Computed values

| Compound | Space group | Case | Theory | Remark | Highest zone-center phonon [cm-1] | measured |
|---|---|---|---|---|---|---|
| MgCu2 | Fd-3m | - | vdW-DF | without LO-TO splitting | 290 | - |
| GeSiO4 | Cmmm | - | GGA-PBE | without LO-TO splitting | 846 | - |
| rhombohedral Bi$_2$Se$_3$ | - | - | rev-vdW-DF2 | without LO-TO splitting | 175 | highest zone-centre phonon = 177.7 cm⁻¹ (4 K, Raman scattering) |
| BiSbTe$_4$Tl$_2$ | C2/m, No. 12 | - | PET-OMat-S (machine-learned potential) | without LO-TO splitting | 122 | - |
| MoO$_6$Re | P6/mmm, No. 191 | - | PET-OMAD-S (machine-learned potential) | without LO-TO splitting | 965 | - |
| S$_3$SbTl$_3$ | R3m, No. 160 | +2.25% uniaxial strain along [11-20], other dimensions held | GGA-PBEsol | without LO-TO splitting | 304 | unstrained S3SbTl3 (R3m): highest zone-centre phonon = 326 cm⁻¹ (powder, 77 K, infrared absorption) |
| ordered In$_{0.5}$Ga$_{0.5}$Sb | P3m1, No. 156 | +4.5% shear strain between [11-20] and [1-100] | r2SCAN meta-GGA | without LO-TO splitting | 208 | - |
| ordered YPtAs$_{0.5}$Sb$_{0.5}$ | R3m, No. 160 | - | GGA-PBE | without LO-TO splitting | 197 | - |
| Al3PAsSb | Cm | - | PET-OMat-S (machine-learned potential) | without LO-TO splitting | 404 | - |
| ordered W$_{0.5}$Mo$_{0.5}$S$_{1.25}$Se$_{0.75}$ | P3m1, No. 156 | +2.4% biaxial strain in the (0001) plane | GFN1-xTB (tight binding) | doubtful: it relaxed to a cell whose proportions differ from the given one's by over 8%; without LO-TO splitting | 422 | - |
| hcp Cu | - | - | r2SCAN meta-GGA | without LO-TO splitting | 259 | - |
| Co$_2$P | Fm$\bar{3}$m, No. 225 | on the lattice of Rh2P | GGA-PBE | without LO-TO splitting | 244 | - |
| Cu$_5$NiSn$_2$ | Pmm2, No. 25 | - | MACE-MPA-0 (machine-learned potential) | without LO-TO splitting | 202 | - |
| Ge | - | 2D form | revPBE+D3(BJ) | without LO-TO splitting | 327 | - |
| CdHfRb$_2$Se$_4$ | P$\bar{6}$m2, No. 187 | - | PET-OMat-S (machine-learned potential) | without LO-TO splitting | 240 | - |
| Al$_3$Sn | I4/mmm, No. 139 | - | GGA-PBEsol | without LO-TO splitting | 253 | - |